At the mBEEF level, tetragonal Ni7Fe2Mn5 (P4/mmm, No. 123) shows a DOS within ~0.4 eV of EF of 0.611 states/eV per atom, a spin polarization near EF of -53.25 % and a largest atomic spin magnetic moment of 3.824 μ_B.
At the SCAN level, LiBaBiICl5 (P1) shows a calculated energy band gap of 3.67 eV.
According to r²SCAN+D3(BJ), TiPtS4 (P-3m1) has a V/N of 19.1 Å³/atom.
At the MACE-MPA-0 (machine-learned potential) level, Fe2Co3Sn (P-3m1) shows a c44 of 70.86 GPa, a Poisson's ratio (Voigt–Reuss–Hill average) of 0.319, a longitudinal wave velocity of the polycrystalline aggregate of 5.792 km/s, a transverse sound velocity vt of the polycrystalline aggregate of 2.986 km/s and a Debye temperature (elastic) of 426.2 K.
At the rev-vdW-DF2 level, hexagonal Sn3Se4Te2 (P-6m2, No. 187) (remark: doubtful) shows a DOS within ~0.2 eV of EF of 0.396 states/eV per atom.
At the MACE-MPA-0 (machine-learned potential) level, BaLaNSe (Pca21) (remark: without LO-TO splitting) shows a top zone-centre optical mode of 463 cm-1.
According to MACE-MPA-0 (machine-learned potential), NaHgSe (C2/m) (remark: doubtful: it relaxed to a cell whose proportions differ from the given one's by over 8%) has an E_form of -0.60 eV per atom.
At the r²SCAN+D4 level, alpha-tetrathiafulvalene (C6H4S4) (P21/c) (+1% biaxial strain in the (001) plane) shows a directionally averaged hole effective mass (harmonic mean) of 2.270 m0, an energy difference ΔE with respect to the unstrained lattice of 0.178 meV/atom and an average in-plane normal stress (+ tensile, − compressive) of 0.202 GPa.
At the PBEsol level, orthorhombic ZnCuCsSe2 (Cmme, No. 67) shows a compression modulus of 23 GPa.
According to PET-OMat-S (machine-learned potential), CuAu-ordered GaP0.5As0.5 (+2% biaxial strain in the (001) plane, other dimensions held) has an energy difference ΔE with respect to the unstrained lattice of 8.055 meV/atom and an average in-plane normal stress (+ tensile, − compressive) of 2.794 GPa.
At the r²SCAN+rVV10 level, monoclinic Mn2NbTe6 (C2/m, No. 12) (remark: doubtful: it relaxed to a cell whose proportions differ from the given one's by over 8%) shows a DOS within ~0.2 eV of EF of 0.446 states/eV per atom, a spin polarization near EF of 68.19 %, a polycrystalline shear modulus in the Voigt-Reuss-Hill approximation of 15.74 GPa, a Hill-averaged Young's modulus of 40.80 GPa, a largest atomic spin magnetic moment of 3.815 μ_B and a Poisson's ratio (Voigt–Reuss–Hill average) of 0.296.
According to HSE06, FeTa2TeS5 (Cm) has a magnetic moment of 0.25 Bohr magnetons per atom.
According to MACE-MPA-0 (machine-learned potential), Ba2PtNiO6 (Fm-3m) has a V/N of 13.7 Å³/atom.
At the BEEF-vdW level, tetragonal NiCo5Fe2 (I4/mmm, No. 139) (-3% uniaxial strain along [001]) shows a V/N of 11.2 Å³/atom.
According to SevenNet-l3i5 (machine-learned potential), orthorhombic Pd2B (Pnnm, No. 58) has a V/N of 13.0 Å³/atom. Measurements on it find a volume of 12.47 Å³/atom (diffraction).
According to optB88-vdW, monoclinic C7H7NO2S4 (P21/c, No. 14) (at 1 GPa) has a calculated energy band gap of 1.28 eV.
At the PBEsol level, Ti3Ir3Ge2Si (P-62m) shows a V/N of 14.7 Å³/atom.
According to LDA, orthorhombic GaB3N4 (Imm2, No. 44) has an effective mass of electrons of 0.56 m0.
According to PBEsol, monoclinic bismuth dioxide (BiO2) (C2/c, No. 15) (+3% biaxial strain in the (001) plane) has an effective mass of electrons of 0.56 m0.
According to LDA, 1T-tantalum disulfide (remark: doubtful: it includes the strain energy of another functional's geometry) has an E_form of -1.21 eV per atom. Experiment gives TaS2 (hexagonal) a formation enthalpy of -354 kJ/mol (298 K).
At the EAM (force field) level, orthorhombic Ni3CoFe (Imm2, No. 44) shows a polycrystalline shear modulus in the Voigt-Reuss-Hill approximation of 68.48 GPa, a Hill-averaged Young's modulus of 180.5 GPa, a Poisson's ratio (Voigt–Reuss–Hill average) of 0.318, a longitudinal wave velocity of the polycrystalline aggregate of 5.421 km/s, a transverse sound velocity vt of the polycrystalline aggregate of 2.802 km/s and a Debye temperature (elastic) of 419.0 K.
According to HSE06+D3, orthorhombic CFC-13 (CClF3) (Cmc21, No. 36) has a calculated energy band gap of 8.69 eV.
According to r2SCAN, gamma-MgH2 (Pbcn) (+0.8% uniaxial strain along [010]) has an effective mass of electrons of 0.53 m0.
According to r2SCAN, Cu2Au2In3Sn (Pmm2) has a DOS within ~0.2 eV of EF of 0.307 states/eV per atom.